trigonal ZrSn4S2Se8 in No. 156, neutral Se vacancy (V(Se)) (site 5 of 8), 45-atom cell, from the pure elements
functional: optB86b-vdW
remark: doubtful: it includes the strain energy of another functional's geometry
formation energy: 1.19 eV

trigonal CoRe2O8 in No. 147, neutral O vacancy (V(O)) (1-fold site), 33-atom cell
functional: LDA
density of states within about 0.4 eV of the Fermi level: 0.394 states/eV per atom
spin polarisation near the Fermi level: -78.45 %
net spin moment of the cell: 8.642 μB
largest spin moment on one atom: 2.483 μB

tetragonal TaMnPt2 in No. 123, Nb replacing Ta (Nb(Ta)), 1 in 8
functional: r²SCAN+rVV10
net spin moment of the cell: 15.78 μB
largest spin moment on one atom: 3.139 μB

(11-20) rhombohedral InAl4N2P3 surface in No. 160, 3.6 Å film
functional: HSE12s+SOC
calculated smallest direct gap: 2.740 eV

InGa2P2As in P3m1, Se substituting for As (site 2 of 2), 1 in 6
functional: LDA
remark: doubtful: it includes the strain energy of another functional's geometry
substitution energy: 0.37 eV

Ag2GeTe3 in Cmc21, (010) surface, 3.8 Å film
functional: PET-OMat-S (machine-learned potential)
surface energy: 0.17 J/m2

(110) xenotime HoPO4 surface, 7.3 Å film
functional: HSE06
largest spin moment on one atom: 3.936 μB

tetragonal NbVAl6 in No. 123, W replacing vanadium (W(V)), 1 in 4
functional: HSE06
density of states within about 0.4 eV of the Fermi level: 0.109 states/eV per atom

(010) monoclinic ScHfAu4 surface in No. 12, 8.8 Å film
functional: HSE06
work function: 4.12 eV

orthorhombic MgAl2O4 in No. 63, Co replacing Mg (Co(Mg)), 1 in 6
functional: PBEsol
net spin moment of the cell: 3 μB
largest spin moment on one atom: 2.522 μB

tetragonal ScBiSe in No. 129
functional: TM
density of states within about 0.2 eV of the Fermi level: 0.488 states/eV per atom

In2Ga6Se7S in Cm, sheet, 1 layer
functional: rVV10
remark: doubtful
ionization energy: 5.90 eV

Mg2Zn5STe6 in R3m, neutral Te vacancy (site 1 of 6), 42-atom cell, from the pure elements
functional: HSE06
remark: doubtful: it includes the strain energy of another functional's geometry
formation energy: 3.06 eV

tetragonal BeCdSn2As4 in No. 121, Mg replacing Be (Mg(Be)), 1 in 5
functional: r2SCAN
calculated widest gap near the Fermi level: 0.228 eV
calculated gap between filled and empty levels: 0.228 eV

(101) bct Sn surface in No. 139, 15.4 Å film
functional: PBEsol
surface energy: 0.48 J/m2
measured: Sn (phase not stated): mean surface energy = 0.68 J/m² (at melting point)

HfTe5 in Cm
functional: HSE06+D3
calculated band gap: 0.63 eV
measured: HfTe5 (Cmcm): band gap = 0.01 eV (single crystal, 4.2 K, magneto-infrared Landau level spectroscopy)

(010) monoclinic In2Te surface in No. 12, 10.9 Å film
functional: HSE06
calculated band gap: 0.00 eV

hexagonal Hf3Cu2Zn3 in No. 189
functional: OFR2
density of states within about 0.4 eV of the Fermi level: 0.780 states/eV per atom

(110) tetragonal Al2GeSe surface in No. 122, 10.1 Å film
functional: HSE06
electron affinity: 4.29 eV

rhombohedral Ca2RhAl3 in No. 166, neutral Rh antisite on the Al site (Rh(Al)), 24-atom cell
functional: rMS-RPBEl
density of states within about 0.4 eV of the Fermi level: 0.543 states/eV per atom

(001) cubic MgV4S8 surface in No. 216, 4.9 Å film
functional: PBEsol
surface energy: 0.41 J/m2

rhombohedral MgFeBi2O6 in No. 146, Li replacing Mg (Li(Mg)), 1 in 4
functional: LDA
remark: doubtful: it includes the strain energy of another functional's geometry
substitution energy: 0.16 eV

Nb2RuPd5 in Pbam, neutral O interstitial, 32-atom cell, from the pure elements
functional: OFR2
remark: doubtful: it includes the strain energy of another functional's geometry
formation energy: -0.97 eV

monoclinic BaSrLa2N2Se2 in No. 7
functional: r2SCAN
formation energy: -1.85 eV/atom